Calculated properties

Ni3Sn in P63/mmc, (0001) surface, 8.4 Å film; GGA-PBEsol; average nearest-neighbour interatomic distance: 2.510 Å; height difference between the highest and lowest nuclei in the film: 6.633 Å; minimum nearest-neighbour distance: 2.479 Å
Hf2Zr2S5Se3, sheet; HSE06; electron affinity: 5.03 eV
α-GeTe in R3m, (11-20) surface, 4.2 Å film; LDA; ionization potential (IP): 5.06 eV
BaSrBi$_{6}$ intermetallic in P4/mmm, No. 123; GGA-PBE; density of states N(E) averaged over approximately E$_{F}$ ± 0.4 eV: 0.569 states/eV per atom
VSi2, (0001) film, about 10 Å thick, with Ta for the outermost V; r²SCAN (remark: doubtful); work function Φ: 3.86 eV
beryllium zinc oxide (BeZnO$_{2}$) in I$\bar{4}$2d, No. 122; GGA-PBE; formation enthalpy: -2.05 eV/atom
platinum silicide (PtSi$_{4}$) in P4/nbm, No. 125; GGA-PBE; length of lattice vector a: 5.750 Å; unit cell dimension c: 4.618 Å; mass density: 6.687 g cm⁻³; average nearest-neighbour interatomic distance: 2.507 Å; minimum nearest-neighbour distance: 2.507 Å
Sb4Se3Te3 in P2/m, sheet, 1 layer; r²SCAN; ionization potential (IP): 5.13 eV
CrB-type NbB, C replacing B, 1/14 substitution; GGA-PBEsol; substitutional energy: 1.51 eV
BiSb3Te6 in Pm, sheet, 2 layers; HSE06+D3(BJ); ionization potential (IP): 4.91 eV
nickel gallium antimonide (Ni$_{3}$Ga$_{2}$Sb$_{2}$) in C2/m, No. 12; MACE-MPA-0 (machine-learned potential); cell volume per atom: 17.2 A^3/atom
MgZnO2 in P3m1, (11-20) surface, 6.6 Å film; GGA-PBEsol (remark: doubtful: it includes the strain energy of another functional's geometry); γ$_{surf}$: 1.38 J/m2
cesium rubidium fluoride (Cs$_{4}$RbF$_{5}$) in C2/m, No. 12; PET-MAD-S 1.6 (machine-learned potential); polycrystalline shear modulus in the Voigt-Reuss-Hill approximation: 11.58 GPa; aggregate Young's modulus Y (VRH): 30.01 GPa; Hill-averaged Poisson ratio: 0.295; polycrystalline longitudinal elastic wave velocity v$_{l}$: 2.972 km s⁻¹; isotropic aggregate V$_{S}$: 1.602 km s⁻¹; elastic Debye temperature θ$_{D}$: 179.3 K
NaCaHSiO$_{4}$ in P2$_{1}$, No. 4; HSE06@PBE; theoretical energy band gap: 6.35 eV
Pt$_{2}$GeSi(010) surface in Pmc2$_{1}$, No. 26, d$_{slab}$ = 12.0 Å; GGA-PBE; work function Φ: 4.52 eV
SnGeO4 in P-3m1, neutral H interstitial, 24-atom cell, from the pure elements; SevenNet-0 (machine-learned potential) (remark: doubtful: it includes the strain energy of another functional's geometry); E$_{form}$: -0.66 eV
WTaSi4 in Cmmm, (100) surface, 4.6 Å film; LDA; density of states N(E) averaged over approximately E$_{F}$ ± 0.2 eV: 0.865 states/eV per atom
strontium titanium silicide (SrTiSi$_{2}$) in Pmc2$_{1}$, No. 26, neutral missing Si atom (4-fold site), 32 atoms per supercell, pure elements as reference; GGA-PBEsol; E$_{form}$: 1.25 eV
Ge2STe in Cm, (010) surface, 9.9 Å film; HSE03; electron affinity: 4.08 eV
In$_{2}$Ga$_{4}$SeS$_{5}$ in Cm, No. 8, free-standing 2D crystal, 1 monolayer; PBE+D3(BJ); cleavage energy E$_{cl}$: 0.29 J/m2
Na2TiWO6 in R3; MS2; formation enthalpy: -2.43 eV/atom
SnSiC$_{2}$(10$\bar{1}$0) surface in P6$_{3}$mc, No. 186, d$_{slab}$ = 14.5 Å; GGA-PBE; γ$_{surf}$: 1.57 J/m2
corundum-type In$_{2}$O$_{3}$(0001) surface, d$_{slab}$ = 14.8 Å; PBE0@PBE; theoretical smallest valence-to-conduction band gap at the same k-point: 3.167 eV; vs measured: bulk In2O3 (cubic bixbyite, Ia-3): band gap 2.7 eV (single crystal, photoemission)
layered LiMoO2 in R-3m, (11-20) surface, 8.3 Å film; revPBE; density of states N(E) averaged over approximately E$_{F}$ ± 0.2 eV: 0.316 states/eV per atom